tetragonal yttrium oxyfluoride
functional: CAM-B3LYP
calculated smallest valence-to-conduction band gap at the same k-point: 9.914 eV
experiment: YOF (R-3m): band gap = 7.2 eV (powder)

3C-silicon carbide, strained +1.5% in shear between [110] and [001]
functional: Tersoff (force field)
energy difference ΔE with respect to the unstrained lattice: 1.513 meV per atom
shear stress: 3.296 GPa

AlBiSe₂ [C2/c]
functional: DFT (PBEsol)
transverse elastic wave velocity in the polycrystal: 1.780 km/s
Debye temperature derived from elastic moduli: 204.7 K

titanium dioxide (TiO₂) [C2/m]
functional: DFT (r2SCAN)
remark: without LO-TO splitting
ω_max(Γ): 805 1/cm
experiment: TiO2 (rutile, P42/mnm): highest zone-centre phonon = 826 cm⁻¹ (single crystal, B2g mode)

Ba₃MgO [Pm-3m], biaxially strained by -2% in the (001) plane
functional: SCAN
atomic volume: 34.5 Å³ per atom

VCr7 [I4/mmm]
functional: r2SCAN-L
atomic volume: 11.5 Å³ per atom

La2AsTe [R-3m], +1% biaxial strain in the (11-20) plane
functional: PET-OMat-S (machine-learned potential)
remark: without LO-TO splitting
ω_max(Γ): 165 1/cm

ordered AlP₀.₅Sb₀.₅ [P3m1], biaxially strained by +3% in the (0001) plane
functional: PET-OMAD-S (machine-learned potential)
remark: without LO-TO splitting
ω_max(Γ): 396 1/cm

Sn₃Ge₂Si [I-4m2]
functional: r2SCAN+D3(BJ)
atomic volume: 27.9 Å³ per atom

zinc selenate (ZnSeO₄) [I4₁/a]
functional: optB86b-vdW
calculated band gap: 2.29 eV

CsRbKAt₃ [C2/m]
functional: DFT (PBEsol)
atomic volume: 52.4 Å³ per atom

SbSO [I4/mmm], +1% strain applied along the [110] axis
functional: hybrid DFT (HSE06)
remark: doubtful
calculated smallest valence-to-conduction band gap at the same k-point: 1.238 eV

Al₆WO₁₂ [R-3]
functional: hybrid DFT (HSE06)
remark: doubtful: it includes the strain energy of another functional's geometry
formation energy per atom: -2.79 eV per atom

ZrCo₂P₂ [P-3m1], +2% strain applied along the [11-20] axis
functional: DFT (PBEsol)
atomic volume: 13.8 Å³ per atom

ZrMoN [P4/nmm], +0.5% strain applied along the [110] axis
functional: SCAN
electronic DOS in a window of about ±0.2 eV centered on the Fermi energy: 0.393 states/eV per atom

half-Heusler ErPtBi, in the unit cell of ErPtSb
functional: WC
electronic DOS in a window of about ±0.2 eV centered on the Fermi energy: 5.901 states/eV per atom
average v_F: 0.381 10⁵ m/s
degree of spin polarisation around E_F: -94.76 %
maximum local spin moment: 2.591 μ_B